Computed values

Calculations on orthorhombic TaNb3N4 [Pmm2, orthorhombic] with HSE06@PBE yield a theoretical band gap E_g of 0.95 eV.
Calculations on monoclinic HfTiNbWN4 [P2/m, monoclinic] with PBE yield a theoretical band gap E_g of 0.00 eV.
In experiments on La2O3 (P-3m1), the band gap is 5.5 eV. Calculations on hexagonal La2O3 with GW (G0W0 from PBE) yield a theoretical band gap E_g of 5.66 eV.
With LDA, we obtain for monoclinic Si3Ge3N8 [Pm, monoclinic] ((001) in-plane biaxial strain of +0.5%) a theoretical band gap E_g of 3.15 eV.
Calculations on Al6As5Sb [P3m1] (+0.5% biaxial strain in the (0001) plane) with HSE06@PBE yield a theoretical band gap E_g of 1.28 eV.
With PBE, we obtain for rhombohedral Li2TaNbO6 [R3, rhombohedral] (+3.6% (0001) biaxial strain, out-of-plane dimension fixed) a theoretical band gap E_g of 3.43 eV.
As measured, InGa3N4 (alloy, P63mc) has a band gap of 2.55 eV (film, 105 nm, 295 K, optical transmission). With HSE06@PBE, we obtain for monoclinic InGa3N4 [Pm, monoclinic] (uniaxial strain ε = -2% along [010]) a theoretical band gap E_g of 1.88 eV.
With PBE, we obtain for monoclinic Mg3CdZn4S8 [Pm, monoclinic] a theoretical band gap E_g of 2.20 eV.
Calculations on rhombohedral MoCo [R-3m, rhombohedral] ((0001) in-plane biaxial strain of -1.5%) with PBE yield a theoretical band gap E_g of 0.00 eV.
With PBE0, we obtain for SnSiGe2 [Cm] (-1% biaxial strain in the (001) plane) a theoretical band gap E_g of 1.25 eV.
Calculations on Co3Cu4Ga [P3m1] with revPBE yield a theoretical band gap E_g of 0.00 eV.
Calculations on orthorhombic Si5C3Ge2 [Imm2, orthorhombic] (external pressure of 1.5 GPa) with LDA yield a theoretical band gap E_g of 0.00 eV.
With PBE, we obtain for grattarolaite (Fe3PO7) [R3m] (+2.4% biaxial strain in the (0001) plane, other dimensions held) (remark: not the ground state; doubtful) a theoretical band gap E_g of 0.50 eV.
With LDA, we obtain for hexagonal Ga3B3N5P [P-6m2, hexagonal] (lattice fixed to that of Al3B3N5P) (remark: doubtful: the gap is so narrow that the bands may be crossed or inverted) a theoretical band gap E_g of 0.10 eV.
When H2O (ice, P63/mmc) is measured, the optical gap is 7.4 eV (ultraviolet absorption edge). Calculations on orthorhombic H2O [C222_1, orthorhombic] with LDA yield a theoretical band gap E_g of 5.07 eV.
With HSE06@PBE, we obtain for rhombohedral AgNbS3 [R3c, rhombohedral] (uniaxial strain ∥ [1-100]: +3.6%, transverse dimensions constant) a theoretical band gap E_g of 1.17 eV.